DFT results

r2SCAN+rVV10 predicts that PdNi2Ge4 in R-3m (under biaxial strain of +3% in the (0001) plane) has a density of states within about 0.2 eV of the Fermi level of 0.325 states/eV per atom, an energy relative to the unstrained cell of 21.82 meV/atom and a mean in-plane stress, positive in tension of 7.377 GPa.
DFT-r2SCAN gives TaGeSb in P4/nmm a density of states within about 0.2 eV of the Fermi level of 0.272 states/eV per atom, a Drude plasma energy (mean over directions) of 2.477 eV, a Drude plasma energy (in the basal plane) of 2.627 eV, a Drude plasma energy (along c) of 2.144 eV, a resistivity times mean free path, ρλ (mean over directions) of 34.73 10⁻¹⁶ Ω m² and a resistivity times mean free path, ρλ (in the basal plane) of 29.73 10⁻¹⁶ Ω m².
DFT-HSE06 gives AuNiS2 in R-3m a density of states within about 0.2 eV of the Fermi level of 0.589 states/eV per atom and a mean Fermi velocity of 4.042 10⁵ m/s.
r2SCAN+rVV10 predicts that ScZrRh2 in P4/mmm has a density of states within about 0.2 eV of the Fermi level of 0.755 states/eV per atom.
HSE12s+SOC predicts that La3FeBi in R3m (-1% biaxial strain in the (0001) plane) has a density of states within about 0.2 eV of the Fermi level of 0.677 states/eV per atom, an energy relative to the unstrained cell of 1.885 meV/atom and a mean in-plane stress, positive in tension of -1.139 GPa.
DFT (LDA) predicts that Fe2Ni2In in R-3m has a density of states within about 0.2 eV of the Fermi level of 1.057 states/eV per atom, a spin polarisation near the Fermi level of -64.22 % and a largest spin moment on one atom of 2.797 μB.
AM05 gives Ga2Al2N3P in P3m1 a density of states within about 0.2 eV of the Fermi level of 0.088 states/eV per atom.
DFT (LDA) gives Nb2TiSiC4 in P3m1 (uniaxial strain ∥ [11-20]: +1.6%) a density of states within about 0.2 eV of the Fermi level of 0.432 states/eV per atom.
vdW-DF3-opt2 gives Zn3Ge in Pm-3m (lattice fixed to that of Cu3Ge) a density of states within about 0.2 eV of the Fermi level of 0.275 states/eV per atom and a mean Fermi velocity of 13.86 10⁵ m/s.
optB88-vdW gives AlTaPt2 in Pmm2 (lattice fixed to that of MgTaPt2) a density of states within about 0.2 eV of the Fermi level of 0.470 states/eV per atom and a mean Fermi velocity of 4.509 10⁵ m/s.
DFT-HSE06 predicts that InBiO2 in P63/mmc (ε_biax = -3.6% in the (11-20) plane, all other strains zero) has a density of states within about 0.2 eV of the Fermi level of 0.127 states/eV per atom, an energy relative to the unstrained cell of 47.73 meV/atom and a mean in-plane stress, positive in tension of -14.10 GPa.
DFT (LDA) predicts that Zr5TiSn2 in I4/mmm (+4.5% shear strain between [001] and [110]) has a density of states within about 0.2 eV of the Fermi level of 1.203 states/eV per atom, an energy relative to the unstrained cell of 9.254 meV/atom and a shear stress of 3.196 GPa.
DFT (LDA) gives MnGaSi in I4/mmm (under biaxial strain of +2% in the (001) plane) a density of states within about 0.2 eV of the Fermi level of 0.569 states/eV per atom, an energy relative to the unstrained cell of 9.260 meV/atom and a mean in-plane stress, positive in tension of 5.855 GPa.
SCAN predicts that VRuIr6 in P4/mmm has a density of states within about 0.2 eV of the Fermi level of 0.746 states/eV per atom.
DFT-PBEsol predicts that Mo5Pt3 in Cmmm (lattice fixed to that of Nb5Pt3) has a density of states within about 0.2 eV of the Fermi level of 1.022 states/eV per atom.
rMS-RPBEl gives Fe2AlB2 MAB phase a density of states within about 0.2 eV of the Fermi level of 0.220 states/eV per atom, a spin polarisation near the Fermi level of 17.97 % and a largest spin moment on one atom of 1.495 μB. Measurements on it find an ordered moment of 1.19 μB (powder, for Fe, 2 K, saturation magnetization per Fe atom).
DFT-PBEsol gives IrIn6 in P4/mmm (at p = 1 GPa) (remark: doubtful) a density of states within about 0.2 eV of the Fermi level of 0.459 states/eV per atom.
DFT-r2SCAN predicts that TiHf2NbC2 in Pm has a density of states within about 0.2 eV of the Fermi level of 0.611 states/eV per atom, a Drude plasma energy (mean over directions) of 3.819 eV and a resistivity times mean free path, ρλ (mean over directions) of 13.31 10⁻¹⁶ Ω m².
BLYP predicts that Ir2RhAl3 in Cmmm has a density of states within about 0.2 eV of the Fermi level of 0.399 states/eV per atom.
DFT-r2SCAN gives Mo2Ni in I4/mcm (lattice fixed to that of Ta2Ni) a density of states within about 0.2 eV of the Fermi level of 1.016 states/eV per atom.
DFT-PBEsol predicts that Cd3S2Se in Immm has a density of states within about 0.2 eV of the Fermi level of 0.175 states/eV per atom, a shear modulus (Hill average) of 35.74 GPa, a Young's modulus (Hill average) of 93.27 GPa, a Poisson's ratio (Hill average) of 0.305, a longitudinal speed of sound in a polycrystal of 4.446 km/s and a transverse speed of sound in a polycrystal of 2.354 km/s.
LAK gives β-NiAl (under +1.5% shear between [110] and [001]) a density of states within about 0.2 eV of the Fermi level of 0.435 states/eV per atom, a mean Fermi velocity of 6.693 10⁵ m/s, an energy relative to the unstrained cell of 1.177 meV/atom and a shear stress of 2.074 GPa.
OFR2 predicts that Zr2Cu2GeSiSb2 in P-4m2 (lattice fixed to that of Zr2Cu2GeSiAs2) has a density of states within about 0.2 eV of the Fermi level of 0.207 states/eV per atom.
r2SCAN+rVV10 gives YCr2SiP in I4mm (remark: not the ground state) a density of states within about 0.2 eV of the Fermi level of 0.594 states/eV per atom, a spin polarisation near the Fermi level of -30.02 % and a largest spin moment on one atom of 2.293 μB.